Calculated properties

Within DD-r2SCANH with spin-orbit coupling, BaSe3 (space group P-42_1m) is found to have a calculated band gap of 2.10 eV. As measured, BaSe3 (P-421m) has a band gap of 1.6 eV (powder, optical absorption edge).